First-principles data

Task: estimate the PBE result for TaLa₂AsO₈ (#8) (-2% biaxial strain in the (001) plane).
Answer: volume 13.1 Å³ per atom

As measured, unstrained ZnS (zincblende, F-43m) has a band gap of 3.7 eV (300 K).
Q: What does PBE give for 15R-zinc sulfide (+6.75% shear strain between [11-20] and [1-100])?
A: The theoretical band gap is 2.04 eV.

Q: What does LDA give for Cu₅IrWTi₃ (#38) (at 2 GPa)?
A: The volume is 13.0 Å³ per atom.

Task: estimate the optB88-vdW result for B₂NP (#160).
Answer: elastic constant C13 65.93 GPa, elastic constant C33 591.4 GPa and elastic constant C44 182.6 GPa

Q: What does PBEsol give for TaY₃O₇ (#20) (+1.12% shear strain between [010] and [001])?
A: The energy relative to the unstrained cell is 0.516 meV/atom and the shear stress is 1.134 GPa.

Task: estimate the PBEsol result for GaNi₂Sb (#31) (+1.2% uniaxial strain along [001]).
Answer: longest distance from Ni to its first shell of neighbours 2.992 Å and mean transverse strain -0.370 %

When GeO2 (P42/mnm) at ambient pressure is measured, the static permittivity is 14.5 (single crystal, in the basal plane, infrared reflectance).
Task: estimate the r²SCAN+D3(BJ)-ATM result for rutile germanium dioxide (at 15 GPa).
Answer: static permittivity 11.2

Task: estimate the PET-OMat-S (machine-learned potential) result for Sn2C3Si3 (R3m) (remark: without LO-TO splitting).
Answer: top optical phonon 812 cm⁻¹

Q: What does PBEsol give for ZrAl₂BaO₆ (#123) (at 5 GPa)?
A: The volume is 10.2 Å³ per atom.

Task: estimate the PBE result for Hf₂Ca₂SiCl₅ (#71) (on the lattice of Sr2Hf2SiCl5) (remark: doubtful).
Answer: density of states within about 0.2 eV of the Fermi level 0.264 states/eV per atom

Task: estimate the PBEsol result for Sn₃Au (#139).
Answer: density of states within about 0.2 eV of the Fermi level 0.464 states/eV per atom

As measured, unstrained BaF2 (Fm-3m) has a smallest direct gap of 11.0 eV (far-UV reflectance).
Task: estimate the PBE result for cubic BaF2 (Fm-3m) (-0.8% uniaxial strain along [111]).
Answer: theoretical smallest direct gap 6.869 eV